First-principles data

HfRh3B in Pm-3m (on the lattice of LaRh3B) was studied in PBEsol, where its aggregate compressional wave velocity VP equals 4.760 km/s, its transverse elastic wave velocity in the polycrystal equals 2.649 km/s and its Debye temperature from elastic constants equals 355.6 K.

Sr4SeTe3 in Cmmm (+1.2% uniaxial strain along [100]) was studied in MVS (remark: doubtful), where its effective mass of electrons equals 0.37 mₑ.

B-Ta2O5 in C2/c (+2% biaxial strain in the (100) plane) was studied in PBEsol, where its volume equals 12.4 Å³ per atom. In experiments on unstrained Ta2O5 (Pmmm), the volume is 12.73 Å³/atom (diffraction).

C5H4N2O3Se2 in P-1 was studied in r2SCAN+D3(BJ), where its volume equals 11.6 Å³ per atom.

monoclinic BaBiO3 in C2/m (+1.5% uniaxial strain along [001]) was studied in MACE-MPA-0 (machine-learned potential), where its volume equals 17.3 Å³ per atom. In the lab, unstrained BaBiO3 (C2/m) shows a volume of 16.51 Å³/atom (diffraction).

Within PET-OMat-S (machine-learned potential), ordered YSc0.5In0.5N2 in C2 is found to have a G_VRH of 103.7 GPa, a VRH Young's modulus of 256.1 GPa, a max. Γ phonon freq. (computed cell) of 571.0 1/cm, an energy relative to the Pmmm ordering of -13.47 meV per atom, a Poisson's ratio (Voigt–Reuss–Hill average) of 0.235 and an aggregate compressional wave velocity VP of 7.046 km/s.

Within M06-SX, Ga4C2SSe in I-4 is found to have a calculated Eg^dir of 2.347 eV and a directionally averaged hole effective mass (harmonic mean) of 0.310 mₑ.

Within PBEsol, Rb2UBr6 in Fm-3m (under biaxial strain of +4.5% in the (001) plane, other dimensions fixed) is found to have a magnetic moment of 0.22 μB per atom.

A two-dimensional (2D) nanosheet of indium monoselenide (InSe) (+0.8% uniaxial strain along the shortest lattice vector) was studied in r2SCAN, where its mean distance to the closest neighbouring atom equals 2.651 angstrom, its distance between the outermost atomic planes equals 5.316 angstrom, its minimum distance from In to its nearest neighbors equals 2.651 angstrom, its largest In–ligand distance in the first coordination shell equals 2.798 angstrom and its in-plane transverse strain equals -0.220 %.

ordered InP0.5As0.5 in P-4m2 was studied in PET-MAD-S 1.6 (machine-learned potential), where its transverse elastic wave velocity in the polycrystal equals 2.271 km/s and its Debye temperature from elastic constants equals 251.8 K.

Cs5AuAs2 in R-3m was studied in r2SCAN (remark: without LO-TO splitting), where its ω_max(Γ) equals 187 1/cm.

MgRuCo2C in P4/mmm (ε_biax = +3% in the (001) plane) was studied in SevenNet-0 (machine-learned potential), where its volume equals 12.1 Å³ per atom.

KAg3CdC6N6 in P312 was studied in PBEsol, where its volume equals 19.5 Å³ per atom.

Within MS1, LiCa4TaNb2O12 in I4/mmm (remark: doubtful) is found to have a directionally averaged hole effective mass (harmonic mean) of 1.315 mₑ.

Within HSE06, Cd2LaPt in Cmcm (remark: without LO-TO splitting) is found to have an ω_max(Γ) of 143 1/cm.

Within PET-MAD-S 1.6+D3(BJ) (machine-learned potential), Sn3S2Se4 in P3m1 is found to have a ΔHf of -0.48 eV atom⁻¹.